Computed values

With SevenNet-0 (machine-learned potential), we obtain for WAuSe4 (space group P2/m) (on the lattice of CrAuSe4) a maximum zone-centre vibrational frequency of the computational cell of 193.1 cm-1.

Calculations on Ru3ZrSi2 (space group P-3m1) with PBEsol yield a heat of formation of -0.73 eV/atom.

Calculations on Ga6N5P (space group P31m) with PBEsol (remark: without LO-TO splitting) yield an ω_max(Γ) of 645 cm-1.

With MACE-MPA-0 (machine-learned potential), we obtain for Cu3Ti-type Cu3Sn (-1.2% biaxial strain in the (010) plane) a volume per atom of 14.3 Å³ per atom. As measured, unstrained Cu3Sn (Pmmn) has a volume of 14.05 Å³/atom (diffraction).

Calculations on WMoS4 (space group P-6m2) with rVV10 yield a lowest q = 0 optical phonon frequency ν_opt (minus sign if imaginary) of 26.87 cm-1.

Calculations on Fe3RuGa12 (space group Amm2) with r2SCAN yield a heat of formation of -0.17 eV/atom.

Calculations on NaIrS2 (space group R-3m) with evGW@r2SCAN yield a calculated minimum direct band gap of 2.271 eV.

Calculations on ZnN6 (space group C2) (-0.8% biaxial strain in the (001) plane) with PBEsol yield a volume per atom of 14.0 Å³ per atom.

Calculations on TiWVC3 (space group P3m1) (-1% biaxial strain in the (10-10) plane) with rev-vdW-DF2 yield a calculated band gap of 0.00 eV.

With PBEsol, we obtain for Rh2B3 (space group P6_3/mmc) a lowest q = 0 optical phonon frequency ν_opt (minus sign if imaginary) of 103.0 cm-1.

With HSE06, we obtain for CsMgTlF4 (space group I4mm) a lowest q = 0 optical phonon frequency ν_opt (minus sign if imaginary) of 35.97 cm-1.

Calculations on Cu5AuIn2 (space group I4/mmm) with optB88-vdW yield a volume per atom of 15.2 Å³ per atom.

With HSE12s, we obtain for MnP-type NiSi (space group Pnma) (+3% biaxial strain in the (001) plane) (remark: doubtful: it relaxed to a cell whose proportions differ from the given one's by over 8%) a mean density of states in a window of roughly ±0.2 eV centred on EF of 0.201 states/eV per atom, a strain energy of 20.39 meV atom⁻¹ and a mean biaxial stress (tension positive) of 8.901 GPa.

Calculations on Mg4CuGa (space group I422) (+1.5% biaxial strain in the (100) plane) with PET-MAD-S 1.6 (machine-learned potential) yield a volume per atom of 19.2 Å³ per atom.

With r2SCAN, we obtain for SrYScTe4 (space group P2/m) (+0.8% biaxial strain in the (001) plane) a lowest q = 0 optical phonon frequency ν_opt (minus sign if imaginary) of 49.31 cm-1.

Calculations on Na2BaSnBr6 (space group R3) with r2SCAN (remark: without LO-TO splitting) yield an ω_max(Γ) of 160 cm-1.

With PBEsol, we obtain for Rb2YGaBr6 (space group R-3) (remark: doubtful: the cell is unstable against strain in DFT) an elastic stiffness constant C11 of 25.90 GPa, an elastic stiffness constant C12 of 18.34 GPa, an elastic stiffness constant C13 of 11.57 GPa, an elastic stiffness constant C33 of 15.27 GPa and an elastic stiffness constant C44 of -3.05 GPa.

With MACE-MPA-0 (machine-learned potential), we obtain for rocksalt CdS (+3% biaxial strain in the (111) plane) a volume per atom of 21.5 Å³ per atom. Experimentally, unstrained CdS (F-43m) has a volume of 24.81 Å³/atom (diffraction).

With r2SCAN, we obtain for InGa3P2As2 (space group P3m1) a calculated band gap of 0.98 eV.

Calculations on LiYRhBi (space group F-43m) with PET-MAD-S 1.6 (machine-learned potential) yield a bulk modulus K of 85 GPa.

Calculations on Ta5Fe (space group P4/mmm) with PBEsol yield a transverse acoustic velocity vT in polycrystalline form of 2.071 km/s and a Debye temperature ΘD from the average sound velocity of 273.1 K.

Calculations on Pd2Ni (space group I4/mmm) (+3% uniaxial strain along [001]) with SevenNet-l3i5 (machine-learned potential) (remark: doubtful: it relaxed to a cell whose proportions differ from the given one's by over 8%) yield a strain energy of 2.748 meV atom⁻¹ and a uniaxial tensile stress (negative in compression) of 2.087 GPa.

With HSE12s, we obtain for CsCl-type CoSi (space group Pm-3m) (+1% uniaxial strain along [001], other dimensions held) a mean density of states in a window of roughly ±0.2 eV centred on EF of 0.124 states/eV per atom, a spin polarisation of the electronic states near the Fermi level of 35.75 %, a largest local spin magnetic moment μ_spin of 1.203 μB, a strain energy of 0.931 meV atom⁻¹ and a uniaxial tensile stress (negative in compression) of 2.703 GPa.

With PET-OMat-S (machine-learned potential), we obtain for Ni5Tl (space group Cmmm) a bulk modulus K of 159 GPa.